{"compound": "BaCu2P4", "space_group": "Fddd", "method": "HSE12s", "calculated band gap [eV]": 0.00}
{"compound": "Zr5Pb3Sn", "space_group": "P6_3/mcm, no. 193", "system": "Sn-site Al, substituted fraction x = 1/4", "method": "OFR2", "remark": "doubtful: it includes the strain energy of another functional's geometry", "substitution energy [eV]": 0.04}
{"compound": "Pb3Sn2SSe4(100)", "space_group": "I4/mmm, no. 139", "system": "slab thickness = 4.2 Å", "method": "optB88-vdW", "ionization potential [eV]": 4.83}
{"compound": "La2Zn4Al3Si", "space_group": "C222, no. 21", "system": "Zn-site Ga (site 2 of 3), substituted fraction x = 1/12", "method": "HSE06 hybrid DFT", "density of states within about 0.4 eV of the Fermi level [states/eV per atom]": 0.216}
{"compound": "Fe2P2O7", "space_group": "C2/m, no. 12", "method": "PBEsol+SOC", "largest spin moment on one atom [μB]": 3.609, "largest orbital moment on one atom, in size [μB]": 0.039}
{"compound": "RaI4", "space_group": "P-1, no. 2", "method": "PET-MAD-S 1.6 (machine-learned potential)", "volume [Å³ per atom]": 44.5}
{"compound": "LaCoIrGe2", "space_group": "I-4m2", "system": "neutral Ge interstitial, 25-atom cell, from the pure elements", "method": "PET-OMat-S (machine-learned potential)", "formation energy [eV]": 2.82}
{"compound": "MgSc2Au4In(11-20)", "space_group": "R-3m, no. 166", "system": "slab thickness = 4.7 Å", "method": "HSE06 hybrid DFT", "density of states within about 0.2 eV of the Fermi level [states/eV per atom]": 0.531}
{"compound": "CsK2CdF5", "space_group": "Immm, no. 71", "system": "neutral missing F atom (next to 2 Cd), periodic cell with 36 atoms", "method": "GGA-PBEsol", "net spin moment of the cell [μB]": 1, "largest spin moment on one atom [μB]": 0.063}
{"compound": "Sb2S2Te", "space_group": "R3m, no. 160", "system": "nanosheet, 1 layer thick", "method": "PBEsol+D3(BJ)", "mean electron effective mass [electron masses]": 0.13}
{"compound": "ScGaO3", "space_group": "C2/c, no. 15", "method": "HSE06 hybrid DFT", "lattice constant a [Å]": 9.751, "lattice constant b [Å]": 9.097, "lattice constant c [Å]": 5.386, "density [g/cm³]": 4.595, "mean distance to the nearest neighbour [Å]": 1.884, "β of the conventional cell [°]": 100.1}
{"compound": "Pt2B(010)", "space_group": "Pnnm, no. 58", "system": "slab thickness = 11.2 Å", "method": "HSE06 hybrid DFT", "remark": "doubtful: it includes the strain energy of another functional's geometry", "surface energy [J/m²]": 2.09}
{"compound": "ordered AgBr0.75I0.25", "space_group": "I-42m, no. 121", "system": "neutral missing Br atom (site 2 of 2), periodic cell with 32 atoms", "method": "GGA-PBEsol", "remark": "doubtful", "net spin moment of the cell [μB]": 0.029, "largest spin moment on one atom [μB]": 0.002}
{"compound": "ScTi2Ru3", "space_group": "P4/mmm", "system": "(101) surface, 11.7 Å film", "method": "HSE06 hybrid DFT", "remark": "doubtful: it includes the strain energy of another functional's geometry", "surface energy [J/m²]": 2.78}
{"compound": "AuAg5Zn6(010)", "space_group": "Cmmm, no. 65", "system": "slab thickness = 13.1 Å", "method": "vdW-DF2", "remark": "doubtful: it includes the strain energy of another functional's geometry", "surface energy [J/m²]": 0.29}
{"compound": "MgO", "space_group": "Ibam, no. 72", "system": "neutral missing O atom (site 1 of 3), periodic cell with 48 atoms", "experimental value": "undoped MgO (Fm-3m): band gap = 8.0 eV (probably optical gap)", "method": "HSE06 hybrid DFT", "calculated widest gap near the Fermi level [eV]": 2.628, "calculated gap between filled and empty levels [eV]": 2.329}
{"compound": "CuMn4GaSe8", "space_group": "I-4m2", "system": "Ni substituting for Mn, 1 in 8", "method": "PBEsol+DMFT", "largest lasting moment of a d shell in the paramagnet [μB]": 3.717, "largest instantaneous moment of a d shell [μB]": 3.873}
{"compound": "HfPdZn2(110)", "space_group": "F-43m, no. 216", "system": "slab thickness = 6.7 Å", "method": "r2SCAN meta-GGA", "surface energy [J/m²]": 1.58}
{"compound": "TaCrGaC", "space_group": "P-3m1, no. 164", "method": "GGA-PBEsol", "formation energy [eV per atom]": -0.36}
{"compound": "Cs2TlMnCl6(110)", "space_group": "Fm-3m, no. 225", "system": "slab thickness = 14.9 Å", "method": "HSE06 hybrid DFT", "density of states within about 0.2 eV of the Fermi level [states/eV per atom]": 0.098, "spin polarisation near the Fermi level [%]": 100, "largest spin moment on one atom [μB]": 4.292}
{"compound": "MgMoPd6", "space_group": "P4/mmm, no. 123", "method": "mTASK", "density of states within about 0.4 eV of the Fermi level [states/eV per atom]": 0.482}
{"compound": "GeBi2Se4", "space_group": "R-3m, no. 166", "system": "nanosheet, 1 layer thick", "method": "rVV10", "ionization potential [eV]": 5.89}
{"compound": "Pu2O2S", "space_group": "P-3m1, no. 164", "system": "neutral interstitial H atom, 30-atom simulation cell, with respect to the elemental phases", "method": "MACE-MPA-0 (machine-learned potential)", "formation energy [eV]": 0.20}
{"compound": "ordered WSe1.5Te0.5", "space_group": "P2/m, no. 10", "system": "nanosheet, 2-layer slab", "method": "r2SCAN+D3(BJ)", "ionization potential [eV]": 4.65}
{"compound": "ordered PbS0.75Se0.25", "space_group": "Pmmn, no. 59", "method": "PET-OMat-S (machine-learned potential)", "volume [Å³ per atom]": 27.8}
{"compound": "Nb2C", "system": "(010)-cut slab, approx. thickness 8 Å, Ti instead of the outermost Nb", "method": "r2SCAN meta-GGA", "work function [eV]": 3.27}
{"compound": "SnC", "space_group": "R-3m, no. 166", "method": "GGA-PBEsol", "formation energy [eV per atom]": 0.79}
{"compound": "RbInMo2O8", "space_group": "P-3m1, no. 164", "system": "neutral missing Mo atom, periodic cell with 36 atoms", "method": "r2SCAN meta-GGA", "mean outward shift of the defect site's first shell of neighbours [Å]": -0.423, "largest shift of a host atom [Å]": 0.991}
{"compound": "wolframite-type GaNbO4", "experimental value": "GaNbO4 (C2): volume = 12.59 Å³/atom (diffraction)", "method": "HSE06 hybrid DFT", "volume [Å³ per atom]": 10.6}
{"compound": "RbAlSe2", "space_group": "C2/c, no. 15", "method": "GGA-PBEsol", "static dielectric constant": 8.7}
{"compound": "ordered Ga0.75Al0.25As", "space_group": "Cm, no. 8", "system": "As-site Se (site 1 of 4), doped with 25% selenium", "method": "optB88-vdW", "calculated gap between filled and empty levels [eV]": 0.000}
{"compound": "Ba5Mg", "space_group": "P4/mmm", "method": "PET-MAD-S 1.6 (machine-learned potential)", "bulk modulus [GPa]": 8}